DFT results

With a learned potential, on a structure that the potential relaxed and DFT didn't, we obtain for BeMgP in P-62m, #189 a mean atomic volume of the structure optimised with a machine-learned potential and not with DFT of 13.76 Å³/atom, an E_f (MLIP energy and geometry, not DFT-relaxed) of -0.146 eV/atom and a machine-learned force field energy above the hull of competing phases (MLFF-optimised geometry, not optimised by DFT) of 444 meV atom⁻¹.
Calculations on MgKN in Cmce, #64 with a learned potential, on a structure that the potential relaxed and DFT didn't yield a mean atomic volume of the structure optimised with a machine-learned potential and not with DFT of 19.58 Å³/atom, an E_f (MLIP energy and geometry, not DFT-relaxed) of -0.255 eV/atom and a machine-learned force field energy above the hull of competing phases (MLFF-optimised geometry, not optimised by DFT) of 252 meV atom⁻¹.
With a learned potential, on a structure that the potential relaxed and DFT didn't, we obtain for Ta3ReS6 in P6322 a mean atomic volume of the structure optimised with a machine-learned potential and not with DFT of 16.93 Å³/atom, an E_f (MLIP energy and geometry, not DFT-relaxed) of -1.068 eV/atom and a machine-learned force field energy above the hull of competing phases (MLFF-optimised geometry, not optimised by DFT) of 39 meV atom⁻¹.
Calculations on Co3Tl2O8 in R-3m, #166 with a learned potential, on a structure that the potential relaxed and DFT didn't yield a mean atomic volume of the structure optimised with a machine-learned potential and not with DFT of 11.05 Å³/atom, an E_f (MLIP energy and geometry, not DFT-relaxed) of -1.058 eV/atom and a machine-learned force field energy above the hull of competing phases (MLFF-optimised geometry, not optimised by DFT) of 26 meV atom⁻¹.
Calculations on BeSr2N2 in I4/mmm, #139 with a learned potential, on a structure that the potential relaxed and DFT didn't yield a mean atomic volume of the structure optimised with a machine-learned potential and not with DFT of 17.07 Å³/atom, an E_f (MLIP energy and geometry, not DFT-relaxed) of -0.942 eV/atom and a machine-learned force field energy above the hull of competing phases (MLFF-optimised geometry, not optimised by DFT) of -40 meV atom⁻¹.
With a learned potential, on a structure that the potential relaxed and DFT didn't, we obtain for Be2BPN4 in I-4, #82 a mean atomic volume of the structure optimised with a machine-learned potential and not with DFT of 7.16 Å³/atom, an E_f (MLIP energy and geometry, not DFT-relaxed) of -1.184 eV/atom and a machine-learned force field energy above the hull of competing phases (MLFF-optimised geometry, not optimised by DFT) of 13 meV atom⁻¹.
Calculations on CoLi3GeO5 in Cm, #8 with a learned potential, on a structure that the potential relaxed and DFT didn't yield a mean atomic volume of the structure optimised with a machine-learned potential and not with DFT of 8.00 Å³/atom, an E_f (MLIP energy and geometry, not DFT-relaxed) of -2.018 eV/atom and a machine-learned force field energy above the hull of competing phases (MLFF-optimised geometry, not optimised by DFT) of 65 meV atom⁻¹.
With a learned potential, on a structure that the potential relaxed and DFT didn't, we obtain for sodium ferrate(IV) in P-1, #2 a mean atomic volume of the structure optimised with a machine-learned potential and not with DFT of 13.19 Å³/atom, an E_f (MLIP energy and geometry, not DFT-relaxed) of -1.641 eV/atom and a machine-learned force field energy above the hull of competing phases (MLFF-optimised geometry, not optimised by DFT) of -30 meV atom⁻¹. Experimentally, it has a volume of 13.48 Å³/atom (diffraction).
With a learned potential, on a structure that the potential relaxed and DFT didn't, we obtain for Be2P in Fm-3m, #225 a mean atomic volume of the structure optimised with a machine-learned potential and not with DFT of 11.49 Å³/atom, an E_f (MLIP energy and geometry, not DFT-relaxed) of 0.176 eV/atom and a machine-learned force field energy above the hull of competing phases (MLFF-optimised geometry, not optimised by DFT) of 471 meV atom⁻¹.
Calculations on SnGaCs in P4/nmm, #129 with a learned potential, on a structure that the potential relaxed and DFT didn't yield a mean atomic volume of the structure optimised with a machine-learned potential and not with DFT of 33.58 Å³/atom, an E_f (MLIP energy and geometry, not DFT-relaxed) of -0.241 eV/atom and a machine-learned force field energy above the hull of competing phases (MLFF-optimised geometry, not optimised by DFT) of 35 meV atom⁻¹.
Calculations on Ti4Ag2N3 in P-3m1, #164 with a learned potential, on a structure that the potential relaxed and DFT didn't yield a mean atomic volume of the structure optimised with a machine-learned potential and not with DFT of 12.01 Å³/atom, an E_f (MLIP energy and geometry, not DFT-relaxed) of -1.212 eV/atom and a machine-learned force field energy above the hull of competing phases (MLFF-optimised geometry, not optimised by DFT) of 56 meV atom⁻¹.
Calculations on NiP2H2 in C2/c with a learned potential, on a structure that the potential relaxed and DFT didn't yield a mean atomic volume of the structure optimised with a machine-learned potential and not with DFT of 11.67 Å³/atom, an E_f (MLIP energy and geometry, not DFT-relaxed) of -0.119 eV/atom and a machine-learned force field energy above the hull of competing phases (MLFF-optimised geometry, not optimised by DFT) of 146 meV atom⁻¹.